{"formula": "FePd7", "sg": "Fm-3m, no. 225", "case": "neutral interstitial N atom, 32-atom cell", "xc": "r²SCAN", "maximum displacement of a host atom from its unrelaxed position [Å]": 0.110}
{"formula": "IrPtSi", "sg": "F-43m, no. 216", "case": "neutral Si interstitial, 48-atom cell", "xc": "HSE", "D(E) averaged from about 0.4 eV below to about 0.4 eV above EF [states/eV per atom]": 0.199}
{"formula": "Ba2LaRuO6", "sg": "P-1, no. 2", "case": "Co atom occupying a Ru lattice site, 1 in 4", "xc": "r²SCAN", "remark": "not the ground state", "substitution energy [eV]": 2.00}
{"formula": "SrPdSi3", "sg": "I4mm, no. 107", "xc": "PET-OMAD-S (machine-learned potential)", "formation energy from the elements [eV per atom]": -0.61}
{"formula": "La5Ga4Al", "sg": "P4/mmm", "xc": "optB88-vdW", "D(E) averaged from about 0.2 eV below to about 0.2 eV above EF [states/eV per atom]": 0.561}
{"formula": "Cu2MoSe4", "sg": "I-42m, no. 121", "case": "2D sheet, 3 layers", "xc": "r2SCAN+rVV10", "effective mass of electrons [m_e]": 0.92}
{"formula": "WTi3C4", "sg": "I4/mmm, no. 139", "case": "vanadium atom occupying a W lattice site, 1 in 4", "xc": "r²SCAN", "substitution energy [eV]": -0.59}
{"formula": "ZrIrNiAl(1 1 0) surface", "sg": "F-43m, no. 216", "case": "6.6 Å film", "xc": "BEEF-vdW", "D(E) averaged from about 0.2 eV below to about 0.2 eV above EF [states/eV per atom]": 0.597}
{"formula": "LaY3Au4Ge4", "sg": "C2/m, no. 12", "xc": "GGA-PBEsol", "remark": "doubtful: the cell and its end members may not have kept one structure", "formation energy referenced to the P63/mmc phases of LaAuGe and YAuGe [meV/atom]": -0.446}
{"formula": "Heusler HfCu2Al", "sg": "Fm-3m, no. 225", "xc": "GAM", "D(E) averaged from about 0.4 eV below to about 0.4 eV above EF [states/eV per atom]": 0.311}
{"formula": "Ta4NbC5", "sg": "I4/m", "xc": "GGA-PBEsol", "D(E) averaged from about 0.2 eV below to about 0.2 eV above EF [states/eV per atom]": 0.321, "GH [GPa]": 222.8, "E_VRH [GPa]": 548.7, "C11 [GPa]": 709.9, "C12 [GPa]": 169.1, "C13 [GPa]": 142.5}
{"formula": "Al3Ga2NP4", "sg": "P1, no. 1", "xc": "TASK", "hole effective mass (harmonic mean over directions) [m_e]": 0.477}
{"formula": "ZrNbMo", "sg": "Imma", "case": "neutral Nb-on-Zr antisite, 36-atom cell", "xc": "r²SCAN", "average outward movement of the atoms coordinating the defect site [Å]": -0.019, "maximum displacement of a host atom from its unrelaxed position [Å]": 0.025}
{"formula": "Rh5Zn", "case": "(101) film, about 10 Å thick ({331} on the underlying cubic axes), with Co for the outermost Rh", "xc": "GGA-PBEsol", "electron work function [eV]": 4.50}
{"formula": "CaBi2S4", "sg": "R-3m, no. 166", "case": "2D sheet, 2 layers", "xc": "rVV10", "calculated lowest direct bandgap [eV]": 1.061}
{"formula": "Sr2Cu2ZnO2S2(1 0 0) surface", "sg": "I4/mmm, no. 139", "case": "6.0 Å film", "xc": "r²SCAN", "E_vac − E_CBM [eV]": 3.10}
{"formula": "Y6Zn3Si2Ge", "sg": "C2/m, no. 12", "xc": "r2SCAN+D3(BJ)", "formation energy from the elements [eV per atom]": -0.57}
{"formula": "K2TlInO4", "sg": "P2/m, no. 10", "case": "neutral In antisite on the Tl site, 32-atom cell", "xc": "MVS", "calculated maximum bandgap in the neighbourhood of the Fermi energy [eV]": 2.412, "calculated E_LUMO − E_HOMO [eV]": 2.412}
{"formula": "Cd3Zn2Se3Te2", "sg": "Cm, no. 8", "xc": "HSE", "calculated band-gap energy [eV]": 1.33}
{"formula": "YCuOS", "sg": "P4/nmm, no. 129", "xc": "HSE", "calculated band-gap energy [eV]": 2.68}
{"formula": "Ir4MgZnAl2", "sg": "I4/mmm, no. 139", "xc": "OFR2", "D(E) averaged from about 0.4 eV below to about 0.4 eV above EF [states/eV per atom]": 0.352, "formation energy referenced to the P4/mmm phases of Ir2ZnAl and Ir2MgAl [meV/atom]": -5.383}
{"formula": "CdSiP2", "sg": "I-42d", "xc": "optB86b-vdW", "calculated maximum bandgap in the neighbourhood of the Fermi energy [eV]": 1.357, "calculated E_LUMO − E_HOMO [eV]": 1.357, "experiment": "band gap 2.2 eV"}
{"formula": "lead metastannate (PbSnO3)", "sg": "C2/c, no. 15", "case": "neutral Pb antisite on the Sn site (site 1 of 2), 40-atom cell", "xc": "HSE", "average outward movement of the atoms coordinating the defect site [Å]": 0.071, "maximum displacement of a host atom from its unrelaxed position [Å]": 0.098}
{"formula": "Rh2CoAl", "case": "(11-20) film, about 8 Å thick, with Ni for the outermost Al", "xc": "HSE12", "D(E) averaged from about 0.2 eV below to about 0.2 eV above EF [states/eV per atom]": 0.295, "spin polarisation near the Fermi level [%]": -9.42, "maximum spin magnetic moment on a single atom [μ_B]": 2.213}
{"formula": "W2Ir5Pt", "sg": "Amm2, no. 38", "xc": "GGA-PBEsol", "D(E) averaged from about 0.4 eV below to about 0.4 eV above EF [states/eV per atom]": 0.657}
{"formula": "Zr6PdIn", "sg": "Pm-3, no. 200", "case": "neutral Zr antisite on the In site, 32-atom cell", "xc": "GGA-PBEsol", "D(E) averaged from about 0.4 eV below to about 0.4 eV above EF [states/eV per atom]": 1.130}
{"formula": "SrCuInSeS2", "sg": "Cmc21", "xc": "r²SCAN", "volume [A^3/atom]": 21.8}
{"formula": "Ba2ScAsO6", "sg": "Fm-3m", "case": "S substituting for O, 1 in 24", "xc": "GGA-PBEsol", "calculated maximum bandgap in the neighbourhood of the Fermi energy [eV]": 2.071, "calculated E_LUMO − E_HOMO [eV]": 2.071}
{"formula": "Hf3TiC2N2", "sg": "C2/m", "case": "neutral Hf vacancy (site 4 of 4), 48-atom cell, from the pure elements", "xc": "PET-MAD-S 1.6 (machine-learned potential)", "E_form [eV]": 1.45}
{"formula": "LiUBO5", "sg": "P21/c, no. 14", "xc": "HSE", "calculated maximum bandgap in the neighbourhood of the Fermi energy [eV]": 4.016, "calculated E_LUMO − E_HOMO [eV]": 4.016}
{"formula": "Al2Fe25", "sg": "R-3m, no. 166", "case": "far pair", "xc": "r²SCAN", "closest separation of the Al atom pair [Å]": 4.473}
{"formula": "In3GaAl4N8", "sg": "Pm, no. 6", "case": "neutral Al vacancy (site 3 of 4), 32-atom cell, from the pure elements", "xc": "PET-OMat-S (machine-learned potential)", "E_form [eV]": 8.70}